At the PBEsol level, monoclinic Cd3MgSn2O8 (Pm) (ε_biax = +2% in the (100) plane) shows a longest Cd bond length in the first coordination shell of 2.622 Å and a strain component in the direction normal to (100) of -1.577 %.
At the HSE06 level, K2Si4O9 (P-1) (-2.4% uniaxial strain along [100]) shows a calculated minimum vertical band gap of 6.378 eV.
At the r2SCAN level, monoclinic Hf2GeSi3 (C2) (at the lattice parameters of Ti2GeSi3) shows a density of electronic states g(E) within roughly 0.2 eV on either side of the Fermi level of 0.256 states/eV per atom.
According to HSE06, monoclinic MnSbS2Br (C2/m) (FM spin arrangement) has a calculated energy band gap of 1.94 eV.
At the PBE level, Pb2TiSnO6 (P4/mmm) (at 15 GPa) shows a mean atomic volume of 12.3 Å³ per atom.
According to PET-OMat-S (machine-learned potential), SnGeSe4 (P21/c) (-0.8% uniaxial strain along [010]) has a mean atomic volume of 27.6 Å³ per atom.
At the r²SCAN+rVV10 level, monoclinic NbTaAl6 (C2/m) (+2% equibiaxial strain in (001), other strain components zero) shows a density of electronic states g(E) within roughly 0.2 eV on either side of the Fermi level of 0.129 states/eV per atom.
According to TPSS, tetragonal Sc2ZnPb (P4/mmm) (+1.5% axial strain in the [100] direction) has a calculated energy band gap of 0.00 eV.
According to PBE0, spinel Y2CdS4 (Fd-3m) (-3% biaxial strain in the (001) plane) has a calculated minimum vertical band gap of 2.781 eV.
According to PBEsol, calcite-type AlBO3 (R-3c) (-3% biaxial strain in the (0001) plane) has a softest optical mode frequency at q = 0 (negative if unstable) of 301.0 1/cm, a direction-averaged optical dielectric constant of 3.216, a mean long-wavelength refractive index of 1.793 and a signed birefringence (nε − nω) of -0.056.
At the MACE-MPA-0 (machine-learned potential) level, rhombohedral Li4In2GaAs (R-3m) shows a Hill-averaged shear modulus GH of 11.67 GPa, a polycrystalline Young's modulus (Hill) of 31.73 GPa, a second-order elastic constant C11 of 65.35 GPa, a second-order elastic constant C12 of 30.71 GPa, a second-order elastic constant C13 of 19.66 GPa and a second-order elastic constant C33 of 68.49 GPa.
According to MACE-MPA-0 (machine-learned potential), orthorhombic Hf3ZrSe8 (Immm) has a formation energy per atom of -1.18 eV/atom.
At the r2SCAN level, an isolated sheet of TiSSe (at the lattice parameters of MoSSe) shows an ionization potential of 5.81 eV.
According to PBEsol, tetragonal Pb2HfSnO6 (P4/mmm) has an electron effective mass of 0.28 m_e.
At the LAK level, monoclinic In4As2NSb (Pm) shows a calculated energy band gap of 0.00 eV.
According to PBE, tetragonal TmCuAs2 (P4/nmm) (remark: not the ground state) has a mean atomic volume of 18.8 Å³ per atom. As measured, TmCuAs2 (P4/nmm) has a volume of 18.15 Å³/atom (295 K, diffraction).
At the PBEsol level, rhombohedral NaAsNBr (R3m) shows an electron effective mass of 0.52 m_e.
According to PBE, Mn2GaAlSn2 (P4mm) (no spin) has a mean atomic volume of 17.3 Å³ per atom.
At the HSE06 level, In8TeSSe6 (P3m1) shows a calculated minimum vertical band gap of 1.014 eV.
According to PBEsol, Zn2TiSnO6 (R3) (on the lattice of Cd2TiSnO6) has a calculated energy band gap of 2.11 eV.
At the PBE level, hexagonal ScFe3Mn3Sn6 (P6mm) shows a spin polarisation near the Fermi level of -25.89 % and a highest spin moment of any atom of 2.499 Bohr magnetons.
According to MACE-MPA-0 (machine-learned potential), rhombohedral MgHgSeTe (R3m) (-4.5% axial strain in the [1-100] direction) has a strain energy of 8.170 meV per atom and a uniaxial stress (tension positive) of -1.682 GPa.
According to PBEsol, O3-NaVS2 (R-3m) has a density of electronic states g(E) within roughly 0.2 eV on either side of the Fermi level of 1.055 states/eV per atom, an avg. Fermi velocity vF of 0.835 10⁵ m/s, a spin polarisation near the Fermi level of 99.19 %, a highest spin moment of any atom of 1.818 Bohr magnetons and a relative energy E_rel (reference: R3m structure) of -14.53 meV per atom.
According to MACE-MPA-0 (machine-learned potential), rhombohedral TaNb3CP3 (R3m) has a second-order elastic constant C44 of 49.65 GPa.